Calculated properties

compound	symmetry	system	lab value	theory	result
2H-niobium(IV) sulfide	-	-	a = 3.324, c = 11.96 Å (hexagonal P63/mmc)	rev-vdW-DF2	length of lattice vector a 3.325 angstrom; c-axis lattice parameter 11.81 angstrom
ordered W0.5Mo0.5S1.25Te0.75	No. 8	-	-	PBE+D3(BJ)	length of lattice vector a 15.86 angstrom; unit-cell parameter b 3.284 angstrom; c-axis lattice parameter 11.24 angstrom; calculated density 7.335 g/cm^3; average nearest-neighbor distance 2.478 angstrom; conventional unit-cell parameter β 121.5 deg
Pt3SSe5	No. 156	Cr on the Pt site (CrPt) (site 2 of 3), on 1 of 12 sublattice sites	-	rev-vdW-DF2	length of lattice vector a 3.741 angstrom; c-axis lattice parameter 14.95 angstrom; mean dopant-site bond length (CN = 6) 2.487 angstrom; per-atom volume change ΔV/V0 -0.124 %
Ni3Cs2P2I2	No. 42	-	-	PBEsol	length of lattice vector a 6.306 angstrom; unit-cell parameter b 14.95 angstrom; c-axis lattice parameter 10.88 angstrom
tetragonal perovskite barium metatitanate	-	-	a = 3.992, c = 4.036 Å (ferroelectric tetragonal perovskite, 300 K), density 6.02 g/cm³ (perovskite)	PBEsol	length of lattice vector a 3.968 angstrom; c-axis lattice parameter 4.069 angstrom; calculated density 6.045 g/cm^3; average nearest-neighbor distance 2.089 angstrom; mean Ba–neighbor distance (12 nearest neighbors) 2.831 angstrom
NbVC	P3m1	-	-	PBEsol	length of lattice vector a 2.999 angstrom; c-axis lattice parameter 4.718 angstrom; calculated density 7.043 g/cm^3; average nearest-neighbor distance 2.076 angstrom; shortest interatomic distance d_min 2.031 angstrom
ZnAl2O4 spinel	Fd-3m	-	a = 8.1 Å (H1_1 (spinel type), diffraction)	PBEsol	length of lattice vector a 8.112 angstrom
Ge2InSbTe5	No. 156	I on the Te site (ITe) (site 3 of 5), on 1 of 20 sublattice sites	-	r2SCAN+rVV10	length of lattice vector a 4.196 angstrom; c-axis lattice parameter 17.71 angstrom; mean dopant-site bond length (CN = 6) 3.284 angstrom; per-atom volume change ΔV/V0 0.957 %
cadmium indium selenide	No. 111	-	a = 5.823 Å (298 K, a = c)	PBEsol	length of lattice vector a 5.783 angstrom; c-axis lattice parameter 5.917 angstrom
zinc-blende TiC	F-43m	-	-	PBEsol	length of lattice vector a 4.684 angstrom
ordered Ta0.5Nb0.5W2.5Mo0.5	No. 160	-	-	r2SCAN	length of lattice vector a 4.525 angstrom; c-axis lattice parameter 22.14 angstrom
Si2GeN4	No. 11	S on the N site (SN) (site 4 of 4), on 1 of 16 sublattice sites	-	LDA	length of lattice vector a 7.770 angstrom; unit-cell parameter b 2.946 angstrom; c-axis lattice parameter 7.840 angstrom; mean dopant-site bond length (CN = 3) 2.316 angstrom; per-atom volume change ΔV/V0 2.995 %
Zr2CN	No. 123	-	-	r2SCAN	length of lattice vector a 3.287 angstrom; c-axis lattice parameter 13.98 angstrom
B6P5N	No. 8	S on the P site (SP) (site 3 of 3), dopant: S, 6.67%	-	r2SCAN	length of lattice vector a 5.367 angstrom; unit-cell parameter b 9.321 angstrom; c-axis lattice parameter 5.360 angstrom; mean dopant-site bond length (CN = 4) 1.990 angstrom; per-atom volume change ΔV/V0 -0.116 %
Ti2CN	No. 166	O on the N site (ON), on 1 of 7 sublattice sites	-	PBEsol	length of lattice vector a 3.002 angstrom; c-axis lattice parameter 14.78 angstrom; mean dopant-site bond length (CN = 6) 2.183 angstrom; per-atom volume change ΔV/V0 0.252 %
copper	-	-	a = 3.61 Å (cubic), density 8960 kg/m³ (at STP)	PBEsol	length of lattice vector a 3.578 angstrom; calculated density 9.217 g/cm^3; average nearest-neighbor distance 2.530 angstrom; mean Cu–neighbor distance (12 nearest neighbors) 2.530 angstrom
tungsten silicide	-	(001) film, approximately 8 Å thick	-	PBE	length of lattice vector a 3.231 angstrom; average nearest-neighbor distance 2.563 angstrom; separation of the outermost nuclei along the surface normal 6.401 angstrom
ordered PtS0.25Se1.5Te0.25	No. 156	Bi on the Se site (BiSe) (site 3 of 6), on 1 of 24 sublattice sites	-	PBE+D3(BJ)	length of lattice vector a 3.797 angstrom; c-axis lattice parameter 19.43 angstrom; mean dopant-site bond length (CN = 3) 2.733 angstrom; per-atom volume change ΔV/V0 1.327 %
SrCaPBr	P4/mmm	-	-	PBEsol	length of lattice vector a 4.325 angstrom; c-axis lattice parameter 5.843 angstrom; calculated density 3.625 g/cm^3; average nearest-neighbor distance 2.921 angstrom; shortest interatomic distance d_min 2.921 angstrom
TiCoNiSi6	Cm	-	-	LDA	length of lattice vector a 5.097 angstrom; unit-cell parameter b 5.099 angstrom; c-axis lattice parameter 9.748 angstrom
Al2BAs3	No. 156	Si on the As site (SiAs) (next to 1 B), on 1 of 12 sublattice sites	-	PBEsol	length of lattice vector a 3.779 angstrom; c-axis lattice parameter 9.565 angstrom; average nearest-neighbor distance at the doped site 1.995 angstrom; per-atom volume change ΔV/V0 -0.572 %
Al2GaN3	No. 3	-	-	r2SCAN	length of lattice vector a 4.414 angstrom; unit-cell parameter b 4.409 angstrom; c-axis lattice parameter 6.978 angstrom
ordered Hg0.25Mg0.5Zn0.25S0.5Te0.5	No. 1	-	-	PBEsol	length of lattice vector a 4.226 angstrom; unit-cell parameter b 7.260 angstrom; c-axis lattice parameter 7.443 angstrom; calculated density 4.889 g/cm^3; average nearest-neighbor distance 2.506 angstrom; mean Zn–neighbor distance (4 nearest neighbors) 2.493 angstrom
NiSi3P4	No. 121	-	a = 5.16, c = 10.35 Å (diffraction)	PBEsol	length of lattice vector a 5.162 angstrom; c-axis lattice parameter 10.35 angstrom